First-principles data

DFT (r2SCAN) predicts that Tl3SbS3 in R3m (+6.75% shear deformation between [0001] and [1-100]) (remark: doubtful: the k-points may have missed a band edge, or a crossing of bands) has an electron band mass of 0.31 m0. In the lab, unstrained Tl3SbS3 (R3m) shows an electron mass of 0.12 m_e (10 K, from exciton line shapes in wavelength-modulated reflection).
revPBE predicts that alpha-germanium monotelluride (+1.5% isotropic strain within the (0001) plane) has an electron band mass of 0.28 m0.
DFT (PBEsol) predicts that ordered CsCuBr1.5Cl1.5 in Fmm2 (constrained to the Cs2Au2Br3Cl3 lattice) has an electron band mass of 0.64 m0.
DFT (PBEsol) predicts that corundum-type gallium(III) oxide (+3% isotropic strain within the (0001) plane) has an electron band mass of 0.20 m0. As measured, Ga2O3 (alpha (corundum, rhombohedral), R-3c) has an electron mass of 0.297 m_e (film, in the basal plane, infrared ellipsometry).
DFT (LDA) predicts that GaB5N4P2 in Cm has an electron band mass of 0.88 m0.
revPBE gives MgCd2ZnSe4 in Imm2 an electron band mass of 0.11 m0.
DFT (r2SCAN) gives cesium yttrium silver fluoride (Cs2YAgF6) in Fm-3m (+4.5% biaxial strain parallel to (110), zero out-of-plane strain) an electron band mass of 0.60 m0.
DFT (PBEsol) predicts that gallium aluminum nitride (Ga2AlN3) in P3m1 has an electron band mass of 0.22 m0.
LAK predicts that Cu3PS4 in Pmn21 (remark: doubtful) has an electron band mass of 0.70 m0.
DFT (r2SCAN) gives Pb2Zn2S3Se in P3m1 (on the lattice of Cd2Zn2S3Se) an electron band mass of 0.53 m0.
DFT (PBE) predicts that ordered AlP0.25As0.75 in P3m1 has an electron band mass of 0.34 m0.
AM05 predicts that gallium(III) nitride (+2% biaxial strain parallel to (0001), zero out-of-plane strain) has an electron band mass of 0.15 m0. Experiment gives unstrained GaN (wurtzite, P63mc) an electron mass of 0.2 m_e (300 K).
DFT (PBE) predicts that lithium bismuth niobium oxide (Li2BiNbO6) in R-3 (-1% isotropic strain within the (0001) plane) has an electron band mass of 0.76 m0.
DFT (PBEsol) predicts that indium gallium phosphide (In2GaP3) in I-4m2 has an electron band mass of 0.07 m0.
r2SCAN+D4 gives AgNO2 in Imm2 (+2.4% uniaxial strain along [100]) an electron band mass of 1.76 m0.
DFT (r2SCAN) predicts that B1 zinc(II) oxide has an electron band mass of 0.21 m0. Experiment gives ZnO (phase not stated) an electron mass of 0.27 m_e (4 K).
DFT (PBEsol) gives a 2D sheet of ordered Sn0.5Ge0.5Se1.25S0.75 (biaxially strained in plane by -1.2%) (remark: doubtful: the gap is so narrow that the bands may be inverted) an electron band mass of 0.36 m0.
SCAN predicts that barium hafnium titanium oxide (Ba3HfTi2O9) in P4/mmm has an electron band mass of 0.69 m0.
DFT (LDA) gives a sheet of Ga4TeSeS2 an electron band mass of 0.21 m0.
DFT (PBEsol) predicts that ordered Sc0.4In0.2Al0.4N in C2/m (+1% isotropic strain within the (010) plane) has an electron band mass of 0.56 m0.
DFT (PBEsol) gives Al12As9SbP2 in Pm (+2.4% isotropic strain within the (010) plane) (remark: doubtful) an electron band mass of 0.33 m0.
DFT (PBE) predicts that potassium lead bromide (K2PbBr6) in P4/mnc has an electron band mass of 0.43 m0.
DFT (PBEsol) predicts that Li2SbNbO6 in R-3 has an electron band mass of 0.72 m0.
DFT (PBEsol) gives TiSi2O6 in C2 (under uniaxial strain of +1.6% in the [010] direction) (remark: doubtful) an electron band mass of 5.00 m0.